Simulation summary

At the DFT-PBEsol level, Ba2Ga2SrZn2 (R-3m) shows a B0 of 18 GPa.

According to DFT-PBEsol, GeLa2Zn (Fm-3m) has a B0 of 61 GPa.

At the EAM (force field) level, Pt2Ta5Zr (P-4m2) shows a B0 of 174 GPa.

At the DFT-r2SCAN level, N5Sc4Y (Immm) shows a B0 of 200 GPa.

At the DFT-PBEsol level, Hg4SnS4Te (R3m) shows a B0 of 70 GPa.

According to SevenNet-l3i5 (machine-learned potential), AsAuBaCa (F-43m) has a B0 of 42 GPa.

According to PET-OMat-S (machine-learned potential), CuNZr2 (R3m) has a B0 of 131 GPa.

At the DFT-PBEsol level, BaPtSiZn2 (I4mm) shows a B0 of 80 GPa.

At the DFT-PBEsol level, CuGeNi (Amm2) shows a B0 of 140 GPa.

At the PET-OMAD-S (machine-learned potential) level, ordered Mg0.5Zn0.5O (P-4m2) shows a B0 of 129 GPa.

According to DFT-PBEsol, NbRu2Pt (P4/mmm) has a B0 of 300 GPa.

At the DFT-HSE06 level, ordered Hf0.5Ti0.5Al (P4/mmm) shows a B0 of 116 GPa.

According to AM05, half-Heusler AlLiSi has a B0 of 66 GPa.

According to PET-OMAD-S (machine-learned potential), AsInZr2 (R3m) has a B0 of 95 GPa.

According to DFT-PBEsol, La2Au3Si (Pmm2) has a B0 of 88 GPa.

At the DFT-PBEsol level, BaCuAs2 (Cmcm) shows a B0 of 68 GPa.

At the DFT-HSE06 level, Lu2S (P63mc) shows a B0 of 71 GPa.

At the PET-OMAD-S (machine-learned potential) level, MoSi6Ta2 (C222) shows a B0 of 184 GPa.

At the SevenNet-0+D3(BJ) (machine-learned potential) level, Sr2ScSbO6 (R-3) shows a B0 of 148 GPa.

At the PET-OMat-S (machine-learned potential) level, ordered Sc0.875Ga0.125N (Cmmm) shows a B0 of 194 GPa.

At the PET-MAD-S 1.6+D3(BJ) (machine-learned potential) level, AlRbS4Zn2 (I-42m) shows a B0 of 51 GPa.

At the DFT-PBEsol level, O3S3SbScZn2 (P1) shows a B0 of 97 GPa.

At the AFQMC level, cubic boron arsenide (F-43m) shows a B0 of 145 GPa. As measured, it has a bulk modulus of 148 GPa (zinc blende).

At the PET-OMat-S (machine-learned potential) level, Cu2NbTi3 (P4/mmm) shows a B0 of 122 GPa.

According to DFT-PBEsol, O6SnSr2Zr (C2/m) has a B0 of 158 GPa.

According to DFT-PBEsol, BaLiSr (I4mm) has a B0 of 11 GPa.

At the DFT-PBEsol level, Cs2AuCl (R3m) shows a B0 of 12 GPa.

According to DFT-r2SCAN, Bi2O2Te (Fmmm) has a B0 of 80 GPa.

At the DFT (LDA) level, lithium oxide (Fm-3m) shows a B0 of 94 GPa. When Li2O (Fm-3m) is measured, the bulk modulus is 90 GPa (anti-fluorite).

At the HSE12 level, KRhSe2 (R3m) shows a B0 of 60 GPa.

At the DFT-PBEsol level, AlGaIn4N6 (P3m1) shows a B0 of 150 GPa.

According to DFT-PBEsol, Br3Cl3LiNa5 (P1) has a B0 of 17 GPa.